intermetallic RuNi (#156) / MACE-MPA-0 (machine-learned potential) / average volume per atom 12.6 Å³ per atom
rubidium copper manganese nitride (RbCuMnN2) (#115), at a pressure of 3 GPa / PET-OMat-S (machine-learned potential) / average volume per atom 15.9 Å³ per atom
Ti3Pb (P63/mmc) / r²SCAN / average volume per atom 18.4 Å³ per atom
CaCo2O4 (Cmcm) / r²SCAN / average volume per atom 9.5 Å³ per atom
HfSe2 (P42/nmc), at 1.5 GPa / revPBE / average volume per atom 23.9 Å³ per atom
europium cobalt tin oxide (Eu2CoSn2O7) (#113) / PBE+U / average volume per atom 17.1 Å³ per atom
CdCl2-type NiCl2 (#166), (0001)-plane biaxial strain: +2% / LDA / average volume per atom 18.2 Å³ per atom [experimental value: unstrained NiCl2 (R-3m): volume 20.31 Å³/atom (diffraction)]
rutile-type ZrO2, (100)-plane biaxial strain: +2.4% / GGA-PBE / average volume per atom 13.3 Å³ per atom [experimental value: unstrained ZrO2 (P21/c): volume 11.88 Å³/atom (diffraction)]
zinc-blende ZnS (F-43m) / PBEsol+U / average volume per atom 18.4 Å³ per atom [experimental value: volume 20.51 Å³/atom (diffraction)]
yttrium chloride (Y2Cl3) (#12), (001)-plane biaxial strain: +3.6% / PET-OMat-S+D3(BJ) (machine-learned potential) / average volume per atom 26.7 Å³ per atom
InBN2 (P-62m) / rev-vdW-DF2 / average volume per atom 12.4 Å³ per atom
intermetallic Mn3Sn (#194), (0001)-plane biaxial strain: -0.8% / PET-OMat-S (machine-learned potential) / average volume per atom 12.9 Å³ per atom
intermetallic FeNi (#221) / GGA-PBEsol / average volume per atom 11.1 Å³ per atom [experimental value: FeNi (P4/mmm): volume 11.49 Å³/atom (diffraction)]
intermetallic YZn (#166) / r²SCAN / average volume per atom 25.1 Å³ per atom [experimental value: YZn (Pm-3m): volume 22.56 Å³/atom (diffraction)]
ordered Sc2IrIn0.5Al0.5 (#47) / GGA-PBE / average volume per atom 19.2 Å³ per atom
HfZr2SiO8 (#38) / r²SCAN / average volume per atom 10.8 Å³ per atom
SrO2 (Fm-3m), at 4 GPa / rev-vdW-DF2 / average volume per atom 15.9 Å³ per atom [experimental value: SrO2 (I4/mmm) at ambient pressure: volume 13.76 Å³/atom (diffraction)]
lead niobium tin oxide (Pb2NbSnO6) (#123), at a pressure of 15 GPa / MACE-MPA-0 (machine-learned potential) / average volume per atom 12.9 Å³ per atom
tin zirconium oxide (SnZrO3) (#221) / GGA-PBEsol / average volume per atom 14.1 Å³ per atom
Ga7AlSb8 (Pmm2) / LDA / average volume per atom 27.9 Å³ per atom
Cs2AuMnCl6 (P-3m1), at 2 GPa / PET-OMat-S (machine-learned potential) / average volume per atom 27.0 Å³ per atom
intermetallic Ag2Cu2Al3 (#107), (001)-plane biaxial strain: -0.5% / SevenNet-l3i5 (machine-learned potential) (remark: doubtful: it relaxed to a cell whose proportions differ from the given one's by over 8%) / average volume per atom 15.2 Å³ per atom
copper oxide (Cu2O) (#224) / GGA-PBE / average volume per atom 13.2 Å³ per atom [experimental value: volume 12.96 Å³/atom (diffraction)]
nickel selenide (NiSe) (#131), uniaxially strained by +1.5% along [001] / PET-OMat-S (machine-learned potential) / average volume per atom 18.8 Å³ per atom [experimental value: unstrained NiSe (P63/mmc): volume 15.55 Å³/atom (diffraction)]